Compound & Space group & lab value & Functional & Volume [Å³ per atom] \\
\hline
orthorhombic ZnGeAs2 & Pna21, orthorhombic & ZnGeAs2 (I-42d): volume = 22.40 Å³/atom (diffraction) & r2SCAN+rVV10 & 22.3 \\